Simulation summary

In3 Sc10 Te3 (space group P-62m) by r2SCAN -> volume 23 Å³/atom
In1 Nb2 O6 (space group C2/m) by r2SCAN -> volume 14 Å³/atom
Bi4 O12 Ti3 (space group Cc) by r2SCAN -> volume 13 Å³/atom; vs measured: Bi4 O12 Ti3 (Fmmm): volume 12.97 Å³/atom (diffraction)
Co1 Ni3 Si4 (space group P2_1/m) by r2SCAN -> volume 12 Å³/atom
Ca1 O6 Sb1 Ta1 (space group P-31c) by r2SCAN -> volume 13 Å³/atom
CrB-type NbB by r2SCAN -> volume 11 Å³/atom; vs measured: volume 11.39 Å³/atom (diffraction)
Sb2 Se2 Te1 (space group R-3m) by r2SCAN+rVV10 -> volume 29 Å³/atom; vs measured: Sb2 Se2 Te1 (R3m): volume 28.79 Å³/atom (diffraction)
S2 Sn1 (space group Fd-3m) by r2SCAN -> volume 24 Å³/atom
Be1 Te4 Zn3 (space group I-42m) by r2SCAN+rVV10 -> volume 27 Å³/atom
KBiP2S6 (space group P21) by r2SCAN -> volume 25 Å³/atom; vs measured: volume 24.25 Å³/atom (293 K, diffraction)
S3 Sc2 (space group C2/m) by r2SCAN -> volume 21 Å³/atom
PrCu3Fe4O12 (space group Im-3) by r2SCAN+U -> volume 10 Å³/atom; vs measured: volume 10.15 Å³/atom (300 K, diffraction)
Ga5 O12 Sc3 (space group Ia-3d) by r2SCAN -> volume 11 Å³/atom
Ba2 O5 S1 (space group C2/m) by r2SCAN -> volume 18 Å³/atom
In1 O8 V2 Y1 (space group I-4m2) by r2SCAN -> volume 13 Å³/atom
Cr5 In1 Se8 (space group Cm) by r2SCAN -> volume 22 Å³/atom
Na4ReO4N (space group I4) by r2SCAN -> volume 13 Å³/atom
Ge1 Pd3 Sn4 Sr2 (space group P-4m2) by r2SCAN -> volume 24 Å³/atom
Co2B (space group I4/mcm) by r2SCAN -> volume 9 Å³/atom; vs measured: volume 8.85 Å³/atom (diffraction)
Zn2TeSe (space group R3m) by r2SCAN+rVV10 -> volume 25 Å³/atom
PbFCl-type BaBrF by r2SCAN+rVV10 -> volume 25 Å³/atom; vs measured: volume 25.20 Å³/atom (diffraction)
CaReO4Cl·2H2O (space group Cmcm) by r2SCAN -> volume 13 Å³/atom; vs measured: volume 12.69 Å³/atom (85 K, diffraction)
LiNd2OsO6 (space group P21/c) by r2SCAN -> volume 12 Å³/atom
sillimanite (Al2SiO5) (space group Pnma) by r2SCAN -> volume 10 Å³/atom; vs measured: volume 10.38 Å³/atom (298 K, diffraction)
Li2Sn(OH)6 (space group P21/c) by r2SCAN -> volume 8 Å³/atom
C1 Re2 Si1 Tb1 (space group Cmcm) by r2SCAN -> volume 16 Å³/atom
Cu1 Na1 O1 (space group I4/mmm) by r2SCAN -> volume 15 Å³/atom; vs measured: volume 15.27 Å³/atom (diffraction)
O4 Ta1 V1 (space group I4_1md) by r2SCAN+U -> volume 11 Å³/atom
In1 S1 Te1 (space group Cmcm) by r2SCAN+rVV10 -> volume 26 Å³/atom
Br3 Cs1 Mn1 (space group P6_3/mmc) by r2SCAN+U+rVV10 -> volume 32 Å³/atom; vs measured: volume 32.76 Å³/atom (diffraction)
F6 Hf1 Ni1 (space group R-3) by r2SCAN+U -> volume 14 Å³/atom
skutterudite NiP3 by r2SCAN -> volume 15 Å³/atom; vs measured: volume 14.92 Å³/atom (diffraction)